First-principles data

Crystal & Symmetry & Case & Functional & Remark & Result & measured \\
\hline
Ru & Fm-3m & - & DFT-r2SCAN & - & V/N 13.6 A^3/atom & Ru (P63/mmc): volume = 13.57 Å³/atom (diffraction) \\
Cu₄BiAs₃S₄ & Pm, monoclinic & (001)-plane biaxial strain: -0.8% & RPBE+D3 & doubtful: the average over energy may be far from the value at the Fermi level itself, and can even change the other way & mean density of states in a window of roughly ±0.4 eV centred on EF 0.122 states/eV per atom & - \\
wurtzite aluminum antimonide & - & (10-10)-plane biaxial strain: +1% & DFT-PBE & - & softest optical mode frequency at q = 0 (negative if unstable) 48.73 cm⁻¹ & - \\
6H-SiC & P63mc & +1.2% biaxial strain in the (11-20) plane & DFT-PBEsol & - & strain component in the direction normal to (11-20) -0.383 % & - \\
ordered Mg₀.₅Zn₀.₅O & P-3m1, trigonal & [11-20] axis strained uniaxially by +2.4% & DFT-PBEsol & - & CBM effective mass 0.29 mₑ & - \\
Mn₃Co₃Sn₂ & P-4m2, tetragonal & (001)-plane biaxial strain: -2.4% & rSCAN & - & computed energy band gap 0.00 eV & - \\
Nb₂MnCoSb₂ & R3m, rhombohedral & - & DFT-PBE & - & a 4.241 Å; c lattice constant 20.57 Å; D_calc 8.444 g/cm³; average nearest-neighbor distance ⟨dNN⟩ 2.554 Å; min. Nb–1NN distance 2.488 Å; longest Nb bond length in the first coordination shell 2.995 Å & - \\
HfTaO4 & P-4m2 & - & DFT-PBE & - & D_calc 10.66 g/cm³; average nearest-neighbor distance ⟨dNN⟩ 2.064 Å; a 3.589 Å; c lattice constant 5.123 Å; mean Ta-site bond distance (CN = 4) 2.052 Å & - \\
Ca₂P & R-3m, rhombohedral & - & WC & - & computed energy band gap 0.00 eV & - \\
MgZn₂O₃ & Imm2, orthorhombic & - & DFT-PBE & - & longest Mg bond length in the first coordination shell 1.987 Å & - \\
ordered CdSe₀.₂₅Te₀.₇₅ & P4/mmm, tetragonal & - & LAK & - & mean density of states in a window of roughly ±0.2 eV centred on EF 0.279 states/eV per atom & - \\
Ni₃IrGe₂Si₂ & I4mm, tetragonal & [110] axis strained uniaxially by -3% & optB88-vdW & - & mean density of states in a window of roughly ±0.2 eV centred on EF 0.223 states/eV per atom & - \\
HfSnO₄ & P2₁/c, monoclinic & - & DFT-PBEsol & - & ε(0) 18.5 & - \\
V2Ir3Cu3 & P-4m2 & - & PW91 & doubtful: it includes the strain energy of another functional's geometry & ΔHf -0.12 eV atom⁻¹ & - \\
In₂GaAlO₆ & R3, rhombohedral & 6 GPa & DFT-PBEsol & - & CBM effective mass 0.24 mₑ & - \\
Co₂Pt₃Al₅ & Cmmm, orthorhombic & - & PET-OMat-S (machine-learned potential) & - & V/N 13.6 A^3/atom & - \\
Sb₂WO₆ & Aea2, orthorhombic & - & DFT (LDA) & - & directionally averaged hole effective mass (harmonic mean) 1.915 mₑ & - \\
RbLaSn₂S₆ & P4/mmm, tetragonal & - & PET-OMat-S (machine-learned potential) & - & V/N 25.7 A^3/atom & - \\
stannite-type CZTSe & - & [100] axis strained uniaxially by +1.6% & PET-MAD-S 1.6+D3(BJ) (machine-learned potential) & - & strain energy 0.749 meV/atom; uniaxial stress (tension positive) 0.657 GPa & - \\
TiMnO₄ & Cmmm, orthorhombic & - & LAK & doubtful & CBM effective mass 0.38 mₑ & - \\
rock-salt CdS & Fm-3m & - & DFT-PBEsol & - & bulk elastic modulus 84 GPa & CdS (P63mc): bulk modulus = 59 GPa \\
indium monotelluride & - & isolated sheet & PBE+D2 & - & ionisation energy 5.43 eV & - \\
ordered CdS₀.₅Se₀.₅ & P3m1, trigonal & - & PET-OMAD-S+D3(BJ) (machine-learned potential) & - & ΔHf -0.57 eV atom⁻¹ & - \\
ZrSSe & - & isolated sheet & DFT-PBEsol & without LO-TO splitting & highest phonon wavenumber at q = 0 (without LO–TO splitting) 320 cm⁻¹ & - \\